Simulation summary

| Formula | Symmetry | Case | Theory | Remark | Result | experimental value |
|---|---|---|---|---|---|---|
| N<sub>5</sub>TaW<sub>4</sub> | P-6m2 | - | PET-OMat-S (machine-learned potential) | - | elastic constant C<sub>44</sub> 91.28 GPa | - |
| InN<sub>2</sub>Tl | P3m1 | (10-10) in-plane biaxial strain of +2%, no out-of-plane cell relaxation | PBE | - | calculated band gap 0.00 eV | - |
| GaIn<sub>2</sub>Se<sub>4</sub> | - | 2D form, both in-plane lattice constants changed by +3% | PBEsol | - | average nearest-neighbor distance 2.585 Å; z<sub>max</sub> − z<sub>min</sub> of the atomic positions 9.886 Å; min. Ga–1NN distance 2.443 Å; distance from Ga to its farthest first-shell neighbor 2.557 Å | - |
| As<sub>2</sub>CdGe | Amm2 | -2% biaxial strain parallel to (001) | SevenNet-0 (machine-learned potential) | - | energy relative to the unstrained structure 1.681 meV per atom; mean in-plane stress (negative in compression) -0.536 GPa | - |
| Pt2CuAl | P4/mmm | +2.4% uniaxial strain along [001] | MACE-MPA-0 (machine-learned potential) | - | energy relative to the unstrained structure 3.218 meV per atom; applied uniaxial stress (σ > 0 for tension) 3.094 GPa | - |
| beta-quartz O<sub>2</sub>Si | - | uniaxially strained by +0.5% along [0001] | PBE | doubtful | m<sub>h</sub>* (harmonic average over directions) 2.769 m0 | - |
| hcp Cd | P6<sub>3</sub>/mmc | P = 2 GPa | PBEsol | - | ab-plane ρ × λ 12.49 10⁻¹⁶ Ω m²; c-axis resistivity scaling figure of merit (ρ<sub>0λ</sub>) 10.42 10⁻¹⁶ Ω m² | - |
| CuMnSb | I-4m2 | uniaxially strained by +1% along [110] | PBEsol | - | average lateral strain -0.398 % | - |
| galena (PbS) | Fm-3m | -1.2% uniaxial strain along [001] | r2SCAN | without LO-TO splitting | maximum zone-center phonon frequency (no LO-TO splitting) 89 cm-1 | unstrained PbS (Fm-3m): highest zone-centre phonon 65.04 cm⁻¹ (300 K, zone-centre TO phonon) |
| BiBrO | Pnma | - | PBEsol | - | effective mass of electrons 0.58 m0 | - |
| Ge<sub>3</sub>Hf<sub>3</sub>N<sub>16</sub>Si<sub>6</sub> | P1 | - | LDA | - | effective mass of electrons 0.53 m0 | - |
| Li<sub>2</sub>Nb<sub>4</sub>O<sub>11</sub> | C2/m | P = 6 GPa | HSE06 | - | calculated band gap 4.08 eV | - |
| YRu2Si2 | I4/mmm | - | PBEsol | - | D(E) averaged from about 0.2 eV below to about 0.2 eV above E<sub>F</sub> 0.510 states/eV per atom; isotropically averaged Drude plasma energy 4.702 eV; ω<sub>p</sub> (basal plane) 4.194 eV; Drude plasma energy ħω_p along the c axis 5.580 eV; product of resistivity and electron mean free path, averaged over directions 12.78 10⁻¹⁶ Ω m²; ab-plane ρ × λ 15.70 10⁻¹⁶ Ω m² | - |
| orthorhombic SiS2 | Ibam | - | GW (G0W0@PBE) | - | calculated minimum direct energy gap 4.862 eV | - |
| GeMg<sub>2</sub>O<sub>5</sub>Zn<sub>2</sub> | R3m | - | MACE-MPA-0 (machine-learned potential) | - | lowest zone-center optical phonon frequency (negative if imaginary) -39.55 cm-1 | - |
| Ruddlesden–Popper Li<sub>2</sub>Nb<sub>2</sub>O<sub>7</sub>Sr | I4/mmm | uniaxially strained by +1.5% along [001], zero transverse strain | PBE | - | calculated band gap 1.57 eV | - |